Calculated properties

* Sn$_2$PbSi in R3m: DFT-r2SCAN volume 32.7 Å³/atom
* Pb$_3$C$_2$Ge in Imm2: DFT-PBEsol volume 22.1 Å³/atom
* InGa2Al2As5 in Cm: DFT-PBE volume 24.7 Å³/atom
* CaMg$_3$H$_8$ in Immm, external pressure of 6 GPa: DFT-PBEsol volume 10.1 Å³/atom
* hcp Tc in P63/mmc: CHGNet 0.3.0 (machine-learned potential) volume 14.6 Å³/atom; vs measured: volume 14.30 Å³/atom (diffraction)
* TaSnS$_4$ in P2/m: PBE+D3(BJ) volume 21.3 Å³/atom
* PbSiN2 in P3m1, -1% biaxial strain in the (0001) plane: PBE+D3(BJ) volume 14.7 Å³/atom
* ordered Ga$_{0.4}$Al$_{0.6}$ in C2/m, (001) biaxial strain, ε = -3.6%: PET-MAD-S 1.6 (machine-learned potential) volume 15.9 Å³/atom
* Ge3Si3N8 in C2, +1.6% biaxial strain in the (001) plane: DFT-PBEsol volume 10.7 Å³/atom
* FeS (iron(II) sulfide) in Fm$\bar{3}$m: DFT-PBEsol (remark: not the ground state) volume 13.3 Å³/atom; vs measured: FeS (P-62c): volume 15.11 Å³/atom (diffraction)
* ordered Hf$_{0.75}$Zr$_{0.25}$O$_2$ in P4/mmm: DFT-PBE volume 11.1 Å³/atom
* LiMg$_{14}$Ga in Amm2: DFT-PBEsol volume 21.6 Å³/atom